Simulation summary

Q: What does GGA-PBE give for Al2As2In3Sb3 (space group No. 44)?
A: The heat of formation is -0.18 eV per atom.

Task: estimate the r²SCAN result for KLiNb2O6 (space group C2) (remark: doubtful).
Answer: m_h* (harmonic average over directions) 1.763 m_0

When SnS2 (P-3m1) is measured, the ionisation energy is 6.44 eV (single crystal, 300 K, slight surface contamination, possible band bending, XPS).
Q: What does DFT-LDA give for a sheet of 4H-SnS2 (space group P63mc) (1 layer)?
A: The ionization energy is 7.18 eV.

Q: What does GGA-PBE give for Al2As2In3P3 (space group No. 8)?
A: The average electron effective mass is 0.07 m_0.

Task: estimate the GFN1-xTB (tight binding) result for ordered In0.6Ga0.4N (space group No. 8).
Answer: cell volume per atom 15.3 Å3/atom

Task: estimate the GGA-PBE result for platinum replacing nickel in nickel monoaluminide (space group No. 166) (+1.6% biaxial strain in the (0001) plane (cubic {111}), 1 in 16 substituted).
Answer: density of states within about 0.4 eV of the Fermi energy 0.490 states/eV per atom

Task: estimate the r2SCAN+rVV10 result for a two-dimensional structure of MoSe2Te2Zr (space group No. 6) (1 monolayer).
Answer: heat of formation -0.65 eV per atom

Q: What does PBE+D3(BJ) give for ordered InSe0.5S0.5 (space group No. 164)?
A: The C13 is 13.95 GPa, the C33 is 40.21 GPa, the C44 is 9.89 GPa and the Poisson's ratio (Voigt–Reuss–Hill average) is 0.276.

Experiment gives In0.75Ga0.25P (P63mc) a band gap of 1.6 eV (nanostructure, 10 K, photoluminescence assigned to band-to-band emission).
Task: estimate the PW91 result for sulfur replacing phosphorus in ordered In0.75Ga0.25P (space group No. 215) (1/16 substitution).
Answer: calculated largest gap near E_F 0.688 eV and calculated energy gap between occupied and unoccupied states 0.000 eV

Task: estimate the GGA-PBEsol result for a (11-20)-oriented surface of Al3CuTi (space group No. 156) (4.2 Å thick film).
Answer: ⟨d_NN⟩ 2.557 Å, film thickness t from the outermost nuclear positions 2.425 Å and minimum interatomic distance 2.508 Å

Task: estimate the GGA-PBEsol result for a (11-20)-oriented surface of Ge3Si2Sn (space group No. 156) (H-terminated 4.1 Å slab).
Answer: calculated band gap E_g 1.94 eV

Task: estimate the rev-vdW-DF2 result for a sheet of SnO (space group Pmn21) (1 layer).
Answer: heat of formation -1.31 eV per atom

Task: estimate the PBE+D3(BJ) result for antimony tribromide (space group No. 12).
Answer: G_VRH 6.24 GPa, Young's modulus (Voigt–Reuss–Hill average) 16.00 GPa and Poisson's ratio (Voigt–Reuss–Hill average) 0.281

Task: estimate the PBE+D3(BJ) result for PbFCl-type bismuth oxide bromide.
Answer: low-frequency dielectric constant 40.3

Task: estimate the GGA-PBEsol result for Y2TaNbO8 (space group P2).
Answer: m_h* (harmonic average over directions) 1.764 m_0 and energy of mixing ΔE_mix (reference states: YTaO4 and YNbO4, both in space group P2/c) 0.168 meV atom⁻¹

Task: estimate the GGA-PBE result for a neutral tin vacancy (next to 1 Si and 3 Sn) in ordered Si0.5Sn0.5 (space group No. 160) (cell size N_atoms = 32).
Answer: density of states within about 0.4 eV of the Fermi energy 0.257 states/eV per atom

Task: estimate the GGA-PBE result for O5TaV (space group No. 31).
Answer: heat of formation -2.54 eV per atom

Q: What does SevenNet-l3i5+D3(BJ) (machine-learned potential) give for a two-dimensional structure of indium monotelluride (space group No. 160) (thickness of 2 layers)?
A: The cleaving energy is 0.28 J/m².

Task: estimate the r2SCAN+D4 result for CsH4O8P2Rb (space group No. 6) (remark: doubtful: the cell and its end members may not have kept one structure).
Answer: energy of mixing ΔE_mix (reference states: RbH2PO4 and CsH2PO4, both in space group P21/m) 2.711 meV atom⁻¹

Q: What does GGA-PBE give for a (001)-oriented surface of FeSi-type manganese monosilicide (9.0 Å thick film)?
A: The surface energy γ is 2.04 J/m².

Q: What does GGA-PBE give for a (110)-oriented surface of Pb3S2Se (space group No. 139) (12.2 Å thick film)?
A: The calculated band gap E_g is 1.15 eV.

Task: estimate the MACE-MPA-0 (machine-learned potential) result for HfGeSi2N4O2 (space group P1).
Answer: S-wave velocity of the polycrystalline material 2.790 km/s and Debye characteristic temperature from elastic data 387.7 K

Task: estimate the GGA-PBE result for a (100)-oriented surface of AsIn3PSb (space group No. 44) (8.9 Å thick film).
Answer: CBM depth below vacuum 4.12 eV

Q: What does r2SCAN+rVV10 give for hexagonal nickel(II) selenide?
A: The density of states within about 0.2 eV of the Fermi energy is 0.637 states/eV per atom and the mean magnitude of the group velocity on the Fermi surface is 4.096 10⁵ m/s.

Q: What does GGA-PBE give for a sheet of PbSe (space group Cmcm) (1 layer) (remark: doubtful: it includes the strain energy of another functional's geometry)?
A: The heat of formation is -0.49 eV per atom.

Q: What does r²SCAN give for nitrogen replacing carbon in vanadium aluminum carbide MAX phase (space group No. 194) (1/8 substitution)?
A: The lattice parameter a is 2.882 Å, the c lattice constant is 13.10 Å, the average bond length at the dopant site (6 nearest neighbors) is 1.998 Å and the change in average atomic volume is -0.358 %.

Q: What does GW (G0W0 from PBEsol) give for ordered AlP0.25As0.75 (space group No. 25)?
A: The calculated band gap E_g is 1.90 eV.

Q: What does GGA-PBE give for a (001)-oriented film of PtZr (about 8 Å thick, with aluminum in place of the outermost platinum)?
A: The density of states within about 0.2 eV of the Fermi energy is 0.911 states/eV per atom.

Q: What does MACE-MPA-0 (machine-learned potential) give for a neutral rubidium vacancy in orthorhombic perovskite rubidium niobate (relative to the pure elements, supercell of 30 atoms)?
A: The formation energy E_f is 3.33 eV.

Q: What does DFT-LDA give for AsCoNiP (space group No. 25)?
A: The heat of formation is -0.40 eV per atom.

Task: estimate the GGA-PBEsol result for a (110)-oriented surface of B1 scandium mononitride (16.0 Å thick film) (remark: doubtful).
Answer: workfunction 3.33 eV

Task: estimate the MACE-MPA-0 (machine-learned potential) result for a (010)-oriented surface of GeN4Si2 (space group No. 11) (4.5 Å thick film).
Answer: surface energy γ 2.26 J/m²